Computed values

HSE06 run on chalcopyrite In₀.₅Ga₀.₅Sb finished: theoretical minimum vertical gap between the valence and conduction bands = 0.47 eV, theoretical fundamental gap including spin–orbit effects = 0.23 eV, density = 5.59 g cm⁻³, energy relative to the most stable decomposition products = 7 meV per atom [measured: In0.5Ga0.5Sb (alloy, F-43m): band gap = 0.34 eV]
HSE06 run on Sr₄Cu(AsO₄)₃ (I4̄2d, #122) finished: theoretical minimum vertical gap between the valence and conduction bands = 3.30 eV, theoretical fundamental gap including spin–orbit effects = 3.25 eV
HSE06 run on Ba4CuNiTi2O12 (Cm) finished: theoretical minimum vertical gap between the valence and conduction bands = 1.76 eV
HSE06 run on RaSn₂O₅ (C2/c, #15) finished: theoretical minimum vertical gap between the valence and conduction bands = 4.10 eV, theoretical fundamental gap including spin–orbit effects = 3.99 eV, density = 6.67 g cm⁻³, energy relative to the most stable decomposition products = 6 meV per atom
HSE06 run on beta-Cd₃TeO₆ finished: theoretical minimum vertical gap between the valence and conduction bands = 2.48 eV
PBEsol run on Ir₄Ge₅ (P4̄c2, #116) finished: theoretical minimum vertical gap between the valence and conduction bands = 0.27 eV
HSE06 run on Ra₃In₄Se₅ (P3̄m1, #164) finished: theoretical minimum vertical gap between the valence and conduction bands = 1.56 eV, theoretical fundamental gap including spin–orbit effects = 1.41 eV
HSE06 run on YInS₂ (R3̄m, #166) finished: theoretical minimum vertical gap between the valence and conduction bands = 2.62 eV
HSE06 run on W2MoSe3S3 (Cmc21) finished: theoretical minimum vertical gap between the valence and conduction bands = 1.51 eV
HSE06 run on ordered Ga₀.₅Al₀.₅N (P3m1, #156) finished: theoretical minimum vertical gap between the valence and conduction bands = 4.25 eV
HSE06 run on Li₄Ca₃Si₂N₆ (C2/m, #12) finished: theoretical minimum vertical gap between the valence and conduction bands = 4.03 eV
HSE06 run on LiCr₄Mo(CO)₂₀(C₂HNF₂)₃(CN)F₂ (P1, #1) finished: theoretical minimum vertical gap between the valence and conduction bands = 2.52 eV
HSE06 run on CsSiTe2 (I-42m) finished: theoretical minimum vertical gap between the valence and conduction bands = 2.79 eV, theoretical fundamental gap including spin–orbit effects = 2.71 eV
HSE06 run on SrY₄Si₃O₁₃ (P6₃, #173) finished: theoretical minimum vertical gap between the valence and conduction bands = 6.49 eV, theoretical fundamental gap including spin–orbit effects = 6.49 eV
HSE06 run on luzonite-type In₀.₂₅Ga₀.₇₅N finished: theoretical minimum vertical gap between the valence and conduction bands = 2.16 eV, theoretical fundamental gap including spin–orbit effects = 2.15 eV, density = 6.40 g cm⁻³, energy relative to the most stable decomposition products = 74 meV per atom [measured: In0.25Ga0.75N (alloy, wurtzite, P63mc): band gap = 2.71 eV (film, spectroscopic ellipsometry); In0.25Ga0.75N (alloy, P63mc): band gap = 2.55 eV (film, 105 nm, 295 K, optical transmission)]
HSE06 run on Ti₃Au₄Sn₄ (I4̄2m, #121) finished: theoretical minimum vertical gap between the valence and conduction bands = 1.11 eV, theoretical fundamental gap including spin–orbit effects = 0.61 eV
HSE06 run on Zr₂O₃Se (P4/nmm, #129) finished: theoretical minimum vertical gap between the valence and conduction bands = 2.97 eV
HSE06 run on Zn₂Ga₂S₅ (P2₁, #4) finished: theoretical minimum vertical gap between the valence and conduction bands = 3.49 eV, theoretical fundamental gap including spin–orbit effects = 3.48 eV
HSE06 run on Li₂AgMg₂In₃S₈ (P4̄, #81) finished: theoretical minimum vertical gap between the valence and conduction bands = 2.76 eV, theoretical fundamental gap including spin–orbit effects = 2.76 eV
HSE06 run on Cu2Mo4O13 (P2/c) finished: theoretical minimum vertical gap between the valence and conduction bands = 2.07 eV
r2SCAN+D4 run on Ta₂W₂O₁₁ (R3̄m, #166) finished: theoretical minimum vertical gap between the valence and conduction bands = 3.34 eV
r2SCAN run on Y3O3(BO3) (Cmc21) finished: theoretical minimum vertical gap between the valence and conduction bands = 3.15 eV
HSE06+D3 run on Cs₃LiAg₂TeS₂ (Cmcm, #63) finished: theoretical minimum vertical gap between the valence and conduction bands = 1.92 eV, theoretical fundamental gap including spin–orbit effects = 1.89 eV, density = 5.06 g cm⁻³, energy relative to the most stable decomposition products = 39 meV per atom
HSE06 run on Ca₃Lu₄O₉ (C2/m, #12) finished: theoretical minimum vertical gap between the valence and conduction bands = 5.06 eV
HSE06 run on Li₂FeO₄ (Fd3̄m, #227) finished: theoretical minimum vertical gap between the valence and conduction bands = 2.34 eV
HSE06 run on CeTbSe₃ (Fddd, #70) (remark: 4f levels left out) finished: theoretical minimum vertical gap between the valence and conduction bands = 2.44 eV, theoretical fundamental gap including spin–orbit effects = 2.33 eV
HSE06 run on CsHfReN₄ (P6₃, #173) finished: theoretical minimum vertical gap between the valence and conduction bands = 2.78 eV
HSE06 run on Na₂SiO₃ (Cmc2₁, #36) finished: theoretical minimum vertical gap between the valence and conduction bands = 5.99 eV, density = 2.62 g cm⁻³, energy relative to the most stable decomposition products = -46 meV per atom [measured: density = 2.61 g/cm³ (orthorhombic, 293 K)]
HSE06 run on ordered AcAs₀.₂P₀.₈ (P6₃/mmc, #194) finished: theoretical minimum vertical gap between the valence and conduction bands = 0.74 eV
r2SCAN run on ordered CuInSe₁.₅S₀.₅ (C2, #5) finished: theoretical minimum vertical gap between the valence and conduction bands = 0.15 eV [measured: CuInSe1.5S0.5 (alloy, I-42d): band gap = 1.1 eV (film, 295 K, optical transmission)]
HSE06 run on Cs2KHgInTeS3 (P21/c) finished: theoretical minimum vertical gap between the valence and conduction bands = 2.46 eV, theoretical fundamental gap including spin–orbit effects = 2.35 eV
HSE06 run on KNaMgSnSe₄ (P4̄2c, #112) finished: theoretical minimum vertical gap between the valence and conduction bands = 2.86 eV